Computed values

C38-type manganese aluminum germanide, +1% (110) biaxial strain by MACE-MPA-0 (machine-learned potential) (remark: without LO-TO splitting) → ω_max(Γ) 285 cm^-1
TiRh₃ [Pm-3m, #221], -3% [111] uniaxial strain by r2SCAN meta-GGA (remark: without LO-TO splitting) → ω_max(Γ) 248 cm^-1
Y2ZrN3 [I4/mmm] by DFT (PBEsol) (remark: without LO-TO splitting) → ω_max(Γ) 549 cm^-1
Ca₂RhNiZn [Imm2, #44], at a pressure of 6 GPa by HSE06 hybrid DFT (remark: without LO-TO splitting) → ω_max(Γ) 241 cm^-1
IrIn6 [P4/mmm], -3% biaxial strain in the (001) plane, other dimensions held by r2SCAN meta-GGA (remark: without LO-TO splitting) → ω_max(Γ) 179 cm^-1
Ba2Sb [Fm-3m] by DFT (PBEsol) (remark: without LO-TO splitting) → ω_max(Γ) 108 cm^-1
Rb₂PdF₅ [P4/mmm, #123], +2.4% (100) biaxial strain by SevenNet-l3i5 (machine-learned potential) (remark: without LO-TO splitting) → ω_max(Γ) 501 cm^-1
Ta5V [P4/mmm], +1.5% uniaxial strain along [110] by HSE06 hybrid DFT (remark: without LO-TO splitting) → ω_max(Γ) 215 cm^-1
Ti₃ZnC₂ [P6₃/mmc, #194] by HSE06 hybrid DFT (remark: without LO-TO splitting) → ω_max(Γ) 691 cm^-1
Ca₂Co₄B₄ON [Cmmm, #65], -1.2% [100] uniaxial strain by DFT (PBEsol) (remark: without LO-TO splitting) → ω_max(Γ) 1199 cm^-1
PtS₂Cl₂ [C2/m, #12], +2.4% [010] uniaxial strain, lateral dimensions fixed by r2SCAN+D3(BJ) (remark: without LO-TO splitting) → ω_max(Γ) 452 cm^-1
Ba₂ZrS₂Te₂ [I4/mmm, #139] by DFT (PBEsol) (remark: without LO-TO splitting) → ω_max(Γ) 334 cm^-1
GaIn₄As₃Bi₂ [R3m, #160], in the GaIn₄As₃Sb₂ lattice by DFT (PBEsol) (remark: without LO-TO splitting) → ω_max(Γ) 246 cm^-1
nitrogen dioxide (NO₂) [P-1, #2], at a pressure of 2 GPa by rVV10 (remark: without LO-TO splitting) → ω_max(Γ) 1654 cm^-1 [lab value: NO2 (Im-3) at ambient pressure: highest zone-centre phonon 1724 cm⁻¹ (Raman)]
KCs2BP2 [I4/mmm] by r2SCAN meta-GGA (remark: without LO-TO splitting) → ω_max(Γ) 1131 cm^-1
MgMnCo₂ [P4/mmm, #123], -1.5% (001) biaxial strain by HSE03 (remark: doubtful: it relaxed to a cell whose proportions differ from the given one's by over 8%; without LO-TO splitting) → ω_max(Γ) 251 cm^-1